Simulation summary

Task: estimate the r²SCAN result for trigonal Au2SnIn [P3m1, #156] (remark: doubtful).
Answer: density of states within about 0.2 eV of the Fermi level 0.362 states/eV per atom

Q: What does r²SCAN give for trigonal LaAl2As2 [P-3m1, #164]?
A: The density of states within about 0.2 eV of the Fermi level is 0.578 states/eV per atom, the Drude plasma energy (mean over directions) is 4.964 eV, the Drude plasma energy (in the basal plane) is 5.295 eV, the Drude plasma energy (along c) is 4.224 eV, the resistivity times mean free path, ρλ (mean over directions) is 12.47 10⁻¹⁶ Ω m² and the resistivity times mean free path, ρλ (in the basal plane) is 10.89 10⁻¹⁶ Ω m².

Task: estimate the GGA-PBE result for face-centered cubic zirconium.
Answer: density of states within about 0.2 eV of the Fermi level 1.514 states/eV per atom, mean Fermi velocity 4.793 10⁵ m/s, shear modulus (Hill average) 33.01 GPa, Young's modulus (Hill average) 88.29 GPa, energy relative to the hcp structure 39.16 meV/atom and Poisson's ratio (Hill average) 0.337
When Zr (P63/mmc) is measured, the shear modulus is 35.9 GPa and the Young's modulus is 96.6 GPa (sound velocities). When Zr (α, hcp, P63/mmc) is measured, the Poisson's ratio is 0.33 (polycrystal).

Task: estimate the GGA-PBE result for VZrC2 [P-6m2].
Answer: density of states within about 0.2 eV of the Fermi level 0.353 states/eV per atom and mean Fermi velocity 4.096 10⁵ m/s